When the (112̄0) surface plane of rhombohedral ordered Hf₀.₅Ti₀.₅Ni (R3̄m, rhombohedral) (6.2 Å film) is calculated with HSEsol, the calculated bandgap is 0.00 eV. When the (112̄0) surface plane of hexagonal SnNi (P6₃/mmc, hexagonal) (13.7 Å film) is calculated with HSE06, the calculated bandgap is 0.00 eV. We ran HSE03 on the (100) surface of CrP2 (C2/m) (14.1 Å film) and found that its calculated bandgap is 0.00 eV. We ran r2SCAN on tetragonal WTi₂Ge₂ (P4/mbm, tetragonal) and found that its calculated bandgap is 0.00 eV. We ran rev-vdW-DF2 on the (010) surface plane of orthorhombic Al₃NiY (Pnma, orthorhombic) (4.0 Å film) and found that its calculated bandgap is 0.00 eV. We ran HSE06 on DyAgPb (P63mc) and found that its calculated bandgap is 0.00 eV. When a (110) film of In₄ZnCa (about 13 Å thick (on the ordered crystal's own axes), with Sr for the outermost Ca) is calculated with PBEsol, the calculated bandgap is 0.00 eV. We ran LDA on monoclinic NbMg₄SbAs₆ (Cm, monoclinic) and found that its calculated bandgap is 0.00 eV. We ran HSE03 on orthorhombic Cu₂Ag₃Au₂ (Cmmm, orthorhombic) and found that its calculated bandgap is 0.00 eV. When rhombohedral Zn₃Mg₃Se₅O (R32, rhombohedral) is calculated with r2SCAN (remark: doubtful: the gap is so narrow that the bands may be crossed or inverted), the calculated bandgap is 0.10 eV. In the lab, bulk Mo3Al2C (P4132) shows a band gap of 0 eV (a metal, no gap). When the (001) surface of Mo3Al2C (P4132) (3.4 Å film) is calculated with HSE06, the calculated bandgap is 0.00 eV. We ran HSEsol+SOC on tetragonal Rb₂TeCl₂Br₄ (I4/m, tetragonal) and found that its calculated bandgap is 2.54 eV. We ran HSE12 on orthorhombic RbCsTe₃ (Cmc2₁, orthorhombic) and found that its calculated bandgap is 1.54 eV. When a sheet of trigonal Pd₂MnO₆ (P3̄1m, trigonal) (2 layers) is calculated with HSE12, the calculated bandgap is 3.38 eV. When TaNbIr4 (P1) is calculated with LDA, the calculated bandgap is 0.00 eV. When triclinic Fe₁₀PtMn (P1, triclinic) is calculated with HSE12s, the calculated bandgap is 0.00 eV.